Simulation summary

With DFT (LDA), we obtain for Cu2ZnGeTe4 [C2] a calculated energy gap of 0.00 eV.
With hybrid DFT (HSE06), we obtain for the (001) ordered Cd0.5Hg0.5Te surface [Pnma] (d_slab = 12.1 Å) a calculated energy gap of 1.50 eV.
Calculations on the (110) Sr2MgBi2 surface [Cmc21] (d_slab = 18.8 Å) with DFT (r2SCAN) yield a calculated energy gap of 0.75 eV.
With HISS, we obtain for the (110) TiNb2CN2 surface [I4/mmm] (d_slab = 8.7 Å) a calculated energy gap of 0.00 eV.
Calculations on the (11-20) HfPdNiAl surface [P-6m2] (d_slab = 6.2 Å) with hybrid DFT (HSE06) yield a calculated energy gap of 0.00 eV.
With HSEsol, we obtain for a sheet of Sb2SSe2 [R-3m] (1 layer) a calculated energy gap of 0.95 eV. Measurements on Sb2SSe2 (alloy, Pnma) find a band gap of 1.25 eV (nanostructure, optical absorption).
With DFT (PBEsol), we obtain for the (010) surface of YTaN2O [Pmc21] (6.1 Å film) a calculated energy gap of 1.49 eV. In the lab, bulk YTaN2O (alloy, Pnma) shows a band gap of 2.1 eV (diffuse reflectance).
Calculations on the (100) Au2Ag12In5 surface [C2/m] (d_slab = 13.1 Å) with hybrid DFT (HSE06) yield a calculated energy gap of 0.00 eV.
With r2SCAN+SOC, we obtain for La2Pd3Zn6 [P-62m] a calculated energy gap of 0.00 eV.
Calculations on Cs2MgSnS4 [I-42m] with PBE0-1/3 yield a calculated energy gap of 4.91 eV.
Calculations on the (010) CaMg5Cu2 surface [Immm] (d_slab = 4.1 Å) with DFT (r2SCAN) yield a calculated energy gap of 0.00 eV.
Calculations on Hf5ZrFe8In2 [C2/m] with hybrid DFT (HSE06) yield a calculated energy gap of 0.00 eV.